Simulation summary

- NbSSe (R3m): GFN1-xTB (tight binding) (remark: doubtful: it relaxed to a cell whose proportions differ from the given one's by over 8%) volume 16.8 Å³/atom
- VZr3S3Se5 (No. 156): rev-vdW-DF2 volume 22.7 Å³/atom
- SeO2Cl2 (No. 43), at 4 GPa: BLYP+D3(BJ) (remark: doubtful: it relaxed to a cell whose proportions differ from the given one's by over 8%) volume 18.5 Å³/atom
- CuRh5Mn2 (No. 139), at 12 GPa: GGA-PBEsol (remark: not the ground state) volume 12.4 Å³/atom
- CuRu9Fe2 (No. 123), under biaxial strain of +1.5% in the (001) plane: r²SCAN (remark: doubtful) volume 13.5 Å³/atom
- C6H8Br4Hg2N2 (P-1): PET-MAD-S 1.6+D3(BJ) (machine-learned potential) volume 15.2 Å³/atom; vs experiment: volume 15.39 Å³/atom (100 K, diffraction)
- AlAgGeSe4 (No. 82): LDA volume 23.9 Å³/atom
- AlGaIn4N3As3 (No. 8), at 15 GPa: GGA-PBEsol volume 15.9 Å³/atom
- GaNiAgTi (No. 216): GGA-PBEsol volume 14.2 Å³/atom
- Pb4SSeTe2 (No. 12): SevenNet-0 (machine-learned potential) volume 32.0 Å³/atom
- PtTiO4 (No. 10): SCAN+rVV10 volume 10.6 Å³/atom
- Zn5S2Se2Te (P-1): GGA-PBEsol volume 18.7 Å³/atom
- WNi2Si2 (I4/mmm): WC volume 12.4 Å³/atom
- Mg5ZnSe3Te3 (P3m1), -1.5% biaxial strain in the (11-20) plane: GGA-PBEsol volume 28.4 Å³/atom
- Al5NiCoRu3 (No. 99), at 12 GPa: HSE06 volume 11.9 Å³/atom
- C16H4I4Sb4 (No. 2), at 1.5 GPa: rVV10 volume 17.3 Å³/atom